{"compound": "ZnCdS₂", "space_group": "#115", "system": "+2% strain along the [110] axis, no transverse cell relaxation", "method": "DFT-PBE", "calculated band gap [eV]": 1.52}
{"compound": "As4P3Cl3", "space_group": "Pc", "method": "PBEsol+D3", "calculated band gap [eV]": 0.68}
{"compound": "pyrite-type palladium disulfide", "space_group": "#205", "method": "r2SCAN+rVV10", "calculated band gap [eV]": 0.00, "observed": "PdS2 (Pbca): band gap 0.8 eV (powder, upper end of quoted experimental range 0.7-0.8 eV)"}
{"compound": "In₂NBr", "space_group": "#160", "system": "pressure: 4 GPa", "method": "GLLB-SC", "calculated band gap [eV]": 1.14}
{"compound": "InScN₂", "space_group": "#156", "system": "in the ScGaN₂ lattice", "method": "PBE0", "calculated band gap [eV]": 3.75}
{"compound": "Ta₃WO₈", "space_group": "#47", "system": "+1.6% [100] uniaxial strain", "method": "DFT-PBEsol", "calculated band gap [eV]": 0.00}
{"compound": "CoMg₃F₈", "space_group": "#65", "system": "(100) biaxial strain, ε = +2%", "method": "PBE+U", "calculated band gap [eV]": 3.67}
{"compound": "NiPtMo₂", "space_group": "#47", "method": "vdW-DF-cx", "calculated band gap [eV]": 0.00}
{"compound": "Ga2SeS", "system": "sheet", "method": "DFT-HSE06", "calculated band gap [eV]": 3.20}
{"compound": "GeSi₃O₈", "space_group": "#5", "system": "-1% [001] uniaxial strain", "method": "SCAN", "calculated band gap [eV]": 5.41}
{"compound": "MoZrTi₂Si₄", "space_group": "#6", "system": "+3.6% [100] uniaxial strain", "method": "DFT (LDA)", "calculated band gap [eV]": 0.00}
{"compound": "Sn₂GeSiO₈", "space_group": "#5", "system": "+3% strain along the [100] axis, no transverse cell relaxation", "method": "DFT-PBEsol", "calculated band gap [eV]": 2.67}
{"compound": "titanium(IV) oxide", "space_group": "#137", "method": "HSE03", "calculated band gap [eV]": 3.71, "observed": "TiO2 (TiO2(B)): band gap 3.0 eV (n-type)"}
{"compound": "GaAlN2", "space_group": "P3m1", "system": "-2% biaxial strain in the (0001) plane", "method": "HSE06@PBE", "calculated band gap [eV]": 3.94}
{"compound": "Mg3CdTe4", "space_group": "P-43m", "method": "HSE06@PBE", "calculated band gap [eV]": 2.50, "observed": "Mg3CdTe4 (alloy, F-43m): band gap 2.8 eV (film)"}
{"compound": "SnSb2Te4", "system": "sheet", "method": "DFT-PBE", "calculated band gap [eV]": 0.63}